Calculated properties

## hexagonal YPtGe (P63mc)
hybrid DFT (HSE06) results
remark: doubtful
formation energy from the elements: -1.23 eV/atom

## alpha-PbO2-type SnO2 (Pbcn)
DFT-PBEsol results
formation energy from the elements: -1.73 eV/atom
measured: SnO2 (tetragonal, P42/mnm): formation enthalpy = -580.7 kJ/mol (298 K)

## trigonal InAl5AsSb5 (P3m1)
hybrid DFT (HSE06) results
formation energy from the elements: -0.31 eV/atom

## monoclinic Cd3ZnSe4 (Cm)
N12 results
formation energy from the elements: -0.55 eV/atom

## cubic TiRhNiAl (F-43m)
RPA@r²SCAN results
formation energy from the elements: -0.76 eV/atom

## trigonal BaPtTeO6 (P312)
MS1 results
formation energy from the elements: -1.55 eV/atom

## tetragonal Sc2ZrGaC (P4/mmm)
DFT (r2SCAN) results
formation energy from the elements: -0.78 eV/atom

## MgScNi4 (F-43m)
DFT (LDA) results
remark: doubtful: it includes the strain energy of another functional's geometry
formation energy from the elements: -0.45 eV/atom

## orthorhombic Rb2CaClI3 (Immm)
AM05 results
remark: doubtful: it includes the strain energy of another functional's geometry
formation energy from the elements: -1.74 eV/atom

## cubic IrRhCdAl (F-43m)
RPA@r²SCAN results
formation energy from the elements: -0.44 eV/atom

## cubic PdCuGa2 (Fm-3m)
rSCAN results
formation energy from the elements: -0.30 eV/atom

## K2AgSb (Cmcm)
DFT (LDA) results
remark: doubtful: it includes the strain energy of another functional's geometry
formation energy from the elements: -0.38 eV/atom

## cubic Y2AuPd (Fm-3m)
PET-MAD-S 1.6 (machine-learned potential) results
formation energy from the elements: -0.92 eV/atom

## orthorhombic Al4S4TeSe (Imm2)
PET-OMAD-S (machine-learned potential) results
formation energy from the elements: -0.91 eV/atom

## orthorhombic InAlB2P4 (Pmm2)
BLYP results
remark: doubtful: it includes the strain energy of another functional's geometry
formation energy from the elements: -0.13 eV/atom

## cubic ZnCu3O4 (Pm-3m)
HSE06+D3(BJ) results
formation energy from the elements: -0.47 eV/atom

## tetragonal Ag2SeI4 (I4/m)
WC results
remark: doubtful: it includes the strain energy of another functional's geometry
formation energy from the elements: -0.24 eV/atom

## AlB2-type TiB2 (P6/mmm)
RPA@r²SCAN results
formation energy from the elements: -1.05 eV/atom
measured: formation enthalpy = -294.1 kJ/mol (298 K, calorimetry)

## Y4PSbBi2 (P2/m)
r²SCAN+D3(BJ) results
formation energy from the elements: -1.37 eV/atom

## trigonal Pd2GaAl2 (P-3m1)
TM results
formation energy from the elements: -0.63 eV/atom

## rhombohedral Ag4SrAs2 (R-3m)
hybrid DFT (HSE06) results
remark: doubtful: it includes the strain energy of another functional's geometry
formation energy from the elements: -0.39 eV/atom

## tetragonal CaIrN (P42/mmc)
SCAN+rVV10 results
formation energy from the elements: -0.72 eV/atom

## tetragonal Mg2Sc3Ag (P4/mmm)
vdW-DF2 results
remark: doubtful: it includes the strain energy of another functional's geometry
formation energy from the elements: -0.11 eV/atom

## orthorhombic CuGaSTe (I212121)
SCAN results
remark: doubtful: it includes the strain energy of another functional's geometry
formation energy from the elements: -0.44 eV/atom